According to GGA-PBEsol, PtCo₂Fe₅ in F222 (lattice parameters set to Fe₅Co₂Ni values) has a ⟨d_NN⟩ of 2.423 angstrom and an average nearest-neighbor distance at the 12-coordinate Pt site of 2.510 angstrom.
According to DD-r2SCANH, CdGa2O4 in P-42m has a calculated VBM–CBM gap of 4.09 eV. As measured, CdGa2O4 (Fd-3m) has a band gap of 3.5 eV (powder, diffuse reflectance).
At the HSE level, AlHf₂O in P6₃/mmc shows a mean density of states in a window of roughly ±0.2 eV centred on E_F of 0.354 states/eV per atom, a polycrystalline shear modulus in the Voigt-Reuss-Hill approximation of 101.8 GPa, an E_Hill of 252.1 GPa, an elastic stiffness constant C11 of 295.8 GPa, an elastic stiffness constant C12 of 76.35 GPa and an elastic stiffness constant C13 of 113.0 GPa.
According to r2SCAN+D3(BJ), selenium (Se) in C222₁ (-2% uniaxial strain parallel to [010]) (remark: doubtful: it relaxed to a cell whose proportions differ from the given one's by over 8%) has a conduction-band effective mass of 0.60 mₑ.
At the rVV10 level, C5H6N2O4 in P-1 (at 6 GPa) shows a calculated lowest direct band-gap energy E_dir of 2.977 eV.
According to rev-vdW-DF2, PtPdGe₂S₆ in Cm has an orientationally averaged effective hole mass (harmonic average) of 1.435 mₑ.
According to optPBE-vdW, Cu₂Ca₂AsSb in P6̄m2 has a mean density of states in a window of roughly ±0.4 eV centred on E_F of 0.249 states/eV per atom.
According to MS2, Ni₂RuTiSi₅ in P3m1 (remark: doubtful: it includes the strain energy of another functional's geometry) has a formation enthalpy of -0.28 eV per atom.
According to r²SCAN, TiGeO4 in I-4 has an elastic stiffness constant C33 of 42.53 GPa, an elastic stiffness constant C44 of 5.84 GPa, a ν_H of 0.092, a longitudinal acoustic velocity (polycrystalline average) of 3.179 km/s and a Debye temperature from elastic constants of 253.3 K.
According to GGA-PBEsol, ordered Ge₀.₅Si₃.₅C in R3m (-1.5% equibiaxial strain in (112̄0)) has a calculated VBM–CBM gap of 0.00 eV.
According to r²SCAN, Hg₂PdHf in P4/mmm has a mean density of states in a window of roughly ±0.2 eV centred on E_F of 0.767 states/eV per atom.
According to r²SCAN, IrTiGe in Pnma has a bulk modulus B_0 of 205 GPa.
At the HSE06+D3 level, CBrN in P4/nmm shows a lattice parameter along the a axis of 5.099 angstrom, a c lattice constant of 5.759 angstrom, a calculated density of 2.349 g/cc and a ⟨d_NN⟩ of 1.363 angstrom. Measurements on CBrN (Pmmn) find a density of 2.015 g/cm³ (293 K).
According to TASK, Cu2Sb-type manganese aluminum germanide has a mean density of states in a window of roughly ±0.2 eV centred on E_F of 0.421 states/eV per atom, a spin polarization ratio near the Fermi energy of -28.87 % and a maximum atom-resolved spin moment of 3.164 μB. Experiment gives it an ordered moment of 1.7 μB (Cu2Sb type, for Mn, M(I) site).
At the LDA (VWN) level, α-SnSe in Pnma (+1.2% shear strain between [100] and [010]) shows a conduction-band effective mass of 0.19 mₑ.
At the r²SCAN level, Ag₂GeSTe₂ in Cmc2₁ (+0.8% uniaxial strain parallel to [100]) shows a volume of 28.0 A^3/atom.
According to PET-MAD-S 1.6+D3(BJ) (machine-learned potential), Xe in Fm-3m has a volume of 59.0 A^3/atom.
At the HSE level, Mg₂CsI₅ in C2 (remark: doubtful) shows an orientationally averaged effective hole mass (harmonic average) of 1.650 mₑ.
At the r2SCAN0 level, CaB₂F₈ in P3̄m1 (ε_biax = +1.6% in the (0001) plane, all other strains zero) shows a calculated lowest direct band-gap energy E_dir of 11.35 eV.
At the HSE level, TaSrH₇ in P2₁/m (pressurized to 12 GPa) shows a volume of 8.3 A^3/atom.
At the DFT-LDA level, YCsCl₂Br₂ in R3m (remark: doubtful: it includes the strain energy of another functional's geometry) shows a formation enthalpy of -2.23 eV per atom.
According to r²SCAN, InAlAu₂Ti₂ in P4̄m2 has an elastic stiffness constant C13 of 97.84 GPa, an elastic stiffness constant C33 of 176.7 GPa, an elastic stiffness constant C44 of 66.71 GPa, a ν_H of 0.309, a longitudinal acoustic velocity (polycrystalline average) of 4.705 km/s and a transverse sound velocity v_t of the polycrystalline aggregate of 2.475 km/s.
At the GGA-PBEsol level, WMoZrO₈ in Cm (pressurized to 12 GPa) shows a conduction-band effective mass of 2.46 mₑ.
According to GGA-PBEsol, Al₄Ga₂N₃P₃ in Cm (+2% equibiaxial strain in (100)) (remark: doubtful: the gap is so narrow that the bands may be inverted) has a conduction-band effective mass of 0.29 mₑ.
According to HISS, KMnCl3 in Pm-3m (-1% biaxial strain in the (111) plane) has a volume of 25.2 A^3/atom.
According to rev-vdW-DF2+U, TiBi2FeO6 in R3 has a magnetic moment per atom of 0.40 μ_B/atom.
According to GGA-PBEsol, L10 NiFe in P4/mmm (remark: not the ground state) has a calculated density of 8.966 g/cc, a ⟨d_NN⟩ of 2.457 angstrom, a lattice parameter along the a axis of 2.457 angstrom, a c lattice constant of 3.515 angstrom and an average nearest-neighbor distance at the 12-coordinate Ni site of 2.466 angstrom. Experiment gives it a = 2.533, c = 3.582 Å (tetrataenite, tetraauricupride type, primitive tetragonal cell, Z=1). Experiment gives NiFe (tetrataenite, P4/mmm) a density of 8.28 g/cm³.
According to SevenNet-0+D3(BJ) (machine-learned potential), Al₄Ga₄Te₃SeS₄ in P3m1 has a volume of 24.3 A^3/atom.
According to r²SCAN, Al₅AgCu₄ in P4/mmm (-2.4% uniaxial strain parallel to [110]) has a volume of 13.7 A^3/atom.
According to r2SCAN+SOC, GaCdAg₆ in P4/mmm has a mean density of states in a window of roughly ±0.2 eV centred on E_F of 0.305 states/eV per atom.
According to r²SCAN, Ni5In2Pb in I4/mmm has a formation enthalpy of 0.10 eV per atom.
At the optB88-vdW level, Al₄CoRh₂Ir in R3̄m shows a mean density of states in a window of roughly ±0.2 eV centred on E_F of 0.397 states/eV per atom.